Calculations on rocksalt CdTe [Fm-3m] ((001) biaxial strain, ε = -3%) with rSCAN yield an electronic density of states near the Fermi level (within about 0.2 eV) of 0.309 states/eV per atom, a Fermi velocity averaged over the Fermi surface of 5.578 10⁵ m/s, a strain energy per atom of 16.83 meV per atom and an average in-plane stress (σxx + σyy)/2 (tensile > 0) of -3.447 GPa. Calculations on the sodium mercury oxide Na2HgO2 [I4/mmm] ((001) biaxial strain, ε = +1.6%) with HSE06@PBE yield a calculated band-gap energy of 3.20 eV. Calculations on the cadmium silicide CdSi2 [R-3m] with MACE-MPA-0 (machine-learned potential) yield a wavenumber of the lowest-lying optical phonon at the Brillouin zone centre (negative if imaginary) of 73.17 cm^-1. With r2SCAN meta-GGA, we obtain for MgHgH3F [Amm2] a V/N of 12.0 Å³/atom. With MACE-MPA-0 (machine-learned potential), we obtain for Zr2SSe3 [P-3m1] (P-3m1 ordering, 25% unlike pairs) (remark: doubtful: it includes the strain energy of another functional's geometry) an E_form of -1.36 eV atom⁻¹. With GGA-PBE, we obtain for Pb2Zn2TeSe3 [Fmm2] a V/N of 32.6 Å³/atom. With MACE-MPA-0 (machine-learned potential), we obtain for the Mn-Ga compound MnGa4 [Im-3m] an E_form of -0.21 eV atom⁻¹. Calculations on the barium lead zirconium oxide BaPbZr2O6 [Amm2] with GGA-PBEsol yield an electron effective mass of 0.65 m0. Calculations on Ni2InSn [Pmm2] with GGA-PBE yield a length of lattice vector a of 4.408 Å, a b-axis length of 5.222 Å and a unit cell dimension c of 9.101 Å. Calculations on the niobium vanadium silicide NbV2Si6 [C222] with GGA-PBE yield a length of lattice vector a of 4.691 Å, a b-axis length of 8.052 Å, a unit cell dimension c of 6.457 Å, a density ρ of 4.947 g/cc and an avg. NN distance rNN of 2.511 Å. With DFT-LDA, we obtain for hcp Nb [P63/mmc] a V/N of 17.5 Å³/atom. When Nb (Im-3m) is measured, the volume is 18.07 Å³/atom (diffraction). With SevenNet-0 (machine-learned potential), we obtain for Na3Cl2Br [I4/mmm] ((110) biaxial strain, ε = +2%) a V/N of 25.3 Å³/atom. Calculations on ferruccite (NaBF4) [Cmcm] with r2SCAN meta-GGA yield a calculated min. direct gap of 9.382 eV. With GGA-PBEsol, we obtain for MgZn3Se2Te2 [P3m1] ((0001) biaxial strain, ε = +0.8%) a V/N of 26.4 Å³/atom. With SevenNet-l3i5 (machine-learned potential), we obtain for LiNb4O5F [P4/mmm] a wavenumber of the lowest-lying optical phonon at the Brillouin zone centre (negative if imaginary) of -187.7 cm^-1. With SCAN, we obtain for the Fe-Rh-Ni compound Fe5Rh4Ni [P4/m] a net magnetic moment μ of 2.11 μB per atom. With GGA-PBEsol, we obtain for FeCoPtNi [Pm] (-2.25% uniaxial strain along [100]) an electronic density of states near the Fermi level (within about 0.4 eV) of 1.077 states/eV per atom, a spin polarization around the Fermi energy of -39.90 % and a largest local spin magnetic moment μ_spin of 2.772 Bohr magnetons. With PBE0, we obtain for a 2D sheet of magnesium cadmium chloride MgCdCl4 a CBM depth below vacuum of 2.72 eV. Calculations on the hafnium zirconium oxide Hf3ZrO8 [Pmm2] ((100) biaxial strain, ε = -2.4%) with GGA-PBE yield a strain energy per atom of 12.25 meV per atom and an average in-plane stress (σxx + σyy)/2 (tensile > 0) of -7.349 GPa. With DFT-LDA, we obtain for SnReS2Se2 [P3m1] an electronic density of states near the Fermi level (within about 0.2 eV) of 0.491 states/eV per atom. With GGA-PBEsol, we obtain for NbRu2Al [Fm-3m] an E_form of -0.64 eV atom⁻¹. Calculations on the cadmium mercury telluride Cd5HgTe6 [P-3m1] with DFT-LDA (remark: doubtful) yield an electronic density of states near the Fermi level (within about 0.4 eV) of 0.371 states/eV per atom. With SevenNet-l3i5 (machine-learned potential), we obtain for the hafnium zirconium oxide HfZrO4 [C2] a ΔE vs. P-4m2 order of -1.262 meV per atom. Calculations on the barium calcium oxide BaCaO2 [P-6m2] with r2SCAN+D3(BJ) yield a hole conductivity effective mass (directional harmonic mean) of 0.982 m0. With SevenNet-l3i5 (machine-learned potential), we obtain for ScCuOTe [Pmm2] ((001) biaxial strain, ε = +3%) a strain energy per atom of 17.09 meV per atom and an average in-plane stress (σxx + σyy)/2 (tensile > 0) of 4.788 GPa. Calculations on the lithium zirconium tungsten oxide Li2ZrWO6 [R3] with PBE0@PBE yield a calculated min. direct gap of 5.851 eV. Calculations on ZrVSiGe [Pm] with RPBE yield a V/N of 16.8 Å³/atom. Calculations on ScIn2GaO6 [R3] (-2.4% uniaxial strain along [11-20]) with HSE06 hybrid DFT yield a calculated band-gap energy of 4.27 eV. Calculations on HfNb3C2N2 [P-6m2] with DFT-LDA yield an electronic density of states near the Fermi level (within about 0.2 eV) of 0.351 states/eV per atom. Calculations on wurtzite InP [P63mc] with GGA-PBE yield a wavenumber of the lowest-lying optical phonon at the Brillouin zone centre (negative if imaginary) of 53.42 cm^-1. Calculations on the hafnium titanium oxide HfTiO4 [C2/m] (C2/m ordering, 25% unlike pairs) with HSE06 hybrid DFT yield a calculated band-gap energy of 4.26 eV. When HfTiO4 (orthorhombic, Pbcn) is measured, the optical gap is 3.42 eV (nanostructure, nanocrystalline sputtered film, allowed indirect transition, optical transmission). Calculations on Pb2SSe [R-3m] (+4.5% [0001] uniaxial strain) with MACE-MPA-0 (machine-learned potential) yield a strain energy per atom of 7.469 meV per atom and a tension-positive uniaxial stress of 1.958 GPa.